PBEsol gives Rb2BeO2 in I4/mmm (remark: without LO-TO splitting) a highest optical phonon frequency at Γ of 1413 cm-1.

SevenNet-l3i5 (machine-learned potential) gives Ca6Sn2O in Fm-3m (remark: without LO-TO splitting) a highest optical phonon frequency at Γ of 253 cm-1.

SevenNet-0 (machine-learned potential) predicts that PbMnF6 in R-3 (remark: without LO-TO splitting) has a highest optical phonon frequency at Γ of 486 cm-1.

HSE06 predicts that CaGa2S3Se in P1 (remark: without LO-TO splitting) has a highest optical phonon frequency at Γ of 377 cm-1.

SevenNet-l3i5 (machine-learned potential) predicts that CsLiZnTe2 in P3m1 (remark: without LO-TO splitting) has a highest optical phonon frequency at Γ of 288 cm-1.

HSE06 gives A15 V3Ir (remark: without LO-TO splitting) a highest optical phonon frequency at Γ of 332 cm-1.

HISS gives La6Al2O in Fm-3m ([110] axis strained uniaxially by +0.75%) (remark: without LO-TO splitting) a highest optical phonon frequency at Γ of 308 cm-1.

PET-OMAD-S (machine-learned potential) predicts that HfZrNbN2 in R3m (remark: without LO-TO splitting) has a highest optical phonon frequency at Γ of 528 cm-1.

PBEsol predicts that KHBr2 in R-3m (-1.2% uniaxial strain along [1-100]) (remark: without LO-TO splitting) has a highest optical phonon frequency at Γ of 976 cm-1.

PBEsol predicts that LiRuSb2O6 in R3 (remark: without LO-TO splitting) has a highest optical phonon frequency at Γ of 544 cm-1.

MACE-MPA-0 (machine-learned potential) gives NaIn2GaBr4 in P2/m (remark: without LO-TO splitting) a highest optical phonon frequency at Γ of 119 cm-1.

SevenNet-l3i5 (machine-learned potential) gives Ag4Al in Immm (remark: without LO-TO splitting) a highest optical phonon frequency at Γ of 201 cm-1.

r2SCAN gives ordered W0.5Mo0.5Ru in Pmmm (remark: without LO-TO splitting) a highest optical phonon frequency at Γ of 224 cm-1.

r2SCAN gives MgCdHg3S5 in R3m (remark: without LO-TO splitting) a highest optical phonon frequency at Γ of 359 cm-1.

PBEsol predicts that rutile-type calcium dichloride (remark: without LO-TO splitting) has a highest optical phonon frequency at Γ of 248 cm-1.

MACE-MPA-0 (machine-learned potential) predicts that Mn2CuMoO6 in R3 (remark: without LO-TO splitting) has a highest optical phonon frequency at Γ of 689 cm-1.

MACE-MPA-0 (machine-learned potential) gives In2Ga3As4Sb in Cm (constrained to the In2Al3As4Sb lattice) (remark: without LO-TO splitting) a highest optical phonon frequency at Γ of 241 cm-1.

r2SCAN gives InGa4P3Sb2 in R3m (remark: without LO-TO splitting) a highest optical phonon frequency at Γ of 360 cm-1.

N12 predicts that chalcopyrite silver gallium disulfide ([001] axis strained uniaxially by +1.5%) (remark: without LO-TO splitting) has a highest optical phonon frequency at Γ of 353 cm-1. Experiment gives unstrained AgGaS2 (I-42d) a highest zone-centre phonon of 368.3 cm⁻¹ (E(TO) mode).

GAM gives SnPbGe3Si3 in Pm (+1.6% biaxial strain in the (001) plane) (remark: without LO-TO splitting) a highest optical phonon frequency at Γ of 336 cm-1.

vdW-DF predicts that In3AuSb4 in I-42m (remark: without LO-TO splitting) has a highest optical phonon frequency at Γ of 151 cm-1.

PBEsol predicts that polonium(IV) oxide in Fm-3m (+3% isotropic strain within the (001) plane) (remark: without LO-TO splitting) has a highest optical phonon frequency at Γ of 457 cm-1.

SevenNet-l3i5 (machine-learned potential) gives KGaSnSeS3 in P1 (constrained to the KGaGeSeS3 lattice) (remark: without LO-TO splitting) a highest optical phonon frequency at Γ of 343 cm-1.

SevenNet-0 (machine-learned potential) gives NaCuHgSnSe4 in I-4 (+2.4% isotropic strain within the (110) plane) (remark: without LO-TO splitting) a highest optical phonon frequency at Γ of 191 cm-1.

MACE-MPA-0 (machine-learned potential) gives GaB2As3 in P3m1 (remark: without LO-TO splitting) a highest optical phonon frequency at Γ of 459 cm-1.

PBEsol predicts that Ir3Te8 in R-3 (remark: without LO-TO splitting) has a highest optical phonon frequency at Γ of 190 cm-1.

r2SCAN gives TiPt3 in I4/mmm (remark: without LO-TO splitting) a highest optical phonon frequency at Γ of 185 cm-1.

HSE06 gives ZrIrPtZn in I-4m2 (remark: without LO-TO splitting) a highest optical phonon frequency at Γ of 232 cm-1.

rVV10 predicts that Sn2ZrF8 in C2/m (+2.4% biaxial strain in the (001) plane) (remark: without LO-TO splitting) has a highest optical phonon frequency at Γ of 554 cm-1.

PBEsol predicts that HfAu in P4/nmm (remark: without LO-TO splitting) has a highest optical phonon frequency at Γ of 162 cm-1.

LDA predicts that NaGeP in P3m1 (remark: without LO-TO splitting) has a highest optical phonon frequency at Γ of 368 cm-1.

PBEsol predicts that Mo4Ni3 in P6/mmm (remark: without LO-TO splitting) has a highest optical phonon frequency at Γ of 376 cm-1.